DFT results

NiCo (#221) / SCAN / net magnetic moment μ: 1.28 μ_B/atom [experiment: Co0.5Ni0.5 (alloy, Fm-3m): saturation moment per atom = 1.14 μB]
NiK₃O₂ (#136) / N12-SX / net magnetic moment μ: 0.17 μ_B/atom
Co₂Pt₃Mo (#187) / LAK / net magnetic moment μ: 0.81 μ_B/atom
Pd₄Co₃Fe₂ (#12) / DFT-PBEsol / net magnetic moment μ: 1.38 μ_B/atom
Cr₃Te₂Se₂ (#12), AFM, alternating (010) planes / DFT-r2SCAN / net magnetic moment μ: 0.00 μ_B/atom
Sc5MnPd4 (P4/mmm) / LDA (VWN) / net magnetic moment μ: 0.22 μ_B/atom
Cr₂La₃N₆ (#139), moments aligned ferromagnetically / DFT-r2SCAN / net magnetic moment μ: 0.26 μ_B/atom
ZrV₂MgO₆ (#146), moments aligned ferromagnetically / mBJ / net magnetic moment μ: 0.40 μ_B/atom
Co₄HfGe₃ (#139) / DFT-r2SCAN (remark: doubtful: it relaxed to a cell whose proportions differ from the given one's by over 8%) / net magnetic moment μ: 0.48 μ_B/atom
BaSrCo4O8 (P-3), +3% uniaxial strain along [0001] / LDA+U / net magnetic moment μ: 0.02 μ_B/atom
NiB₂O₄ (#15), ↑↑↓↓ spin order / DFT-PBEsol / net magnetic moment μ: 0.00 μ_B/atom
V₄HfCN₄ (#160), lattice parameters set to HfNb₄CN₄ values / DFT-PBEsol (remark: doubtful) / net magnetic moment μ: 0.06 μ_B/atom
MnTe (#119) / HSE12s / net magnetic moment μ: 0.00 μ_B/atom
MnFeRhGe (F-43m) / PBEsol+SOC / net magnetic moment μ: 1.01 μ_B/atom
Co₂Pu (#227) / DFT-r2SCAN / net magnetic moment μ: 2.11 μ_B/atom
CoNi3 (I4/mmm) / r2SCAN-L / net magnetic moment μ: 0.90 μ_B/atom [experiment: CoNi3 (alloy, Fm-3m): saturation moment per atom = 0.9625 μB (magnetic induction)]